Calculated properties

compound & symmetry & case & functional & result & expt. \\
\hline
S2TeY2 & No. 71 & - & HSE06 hybrid DFT & density 4.078 g/cm³; mean distance to the nearest neighbour 2.788 Å; lattice constant a 4.186 Å; lattice constant b 5.338 Å; lattice constant c 13.47 Å; mean distance from the Y site to its 6 nearest neighbours 2.835 Å & - \\
AgPbSc & No. 216 & - & rSCAN & calculated band gap 0.00 eV & - \\
cubic CaO3Si perovskite & - & +3% biaxial strain in the (110) plane & DFT (PBEsol) & volume 9.5 Å³ per atom & unstrained CaO3Si (P-1): volume 12.56 Å³/atom (diffraction) \\
C2HfNbTa & No. 44 & - & r2SCAN meta-GGA & longest distance from Ta to its first shell of neighbours 2.184 Å & - \\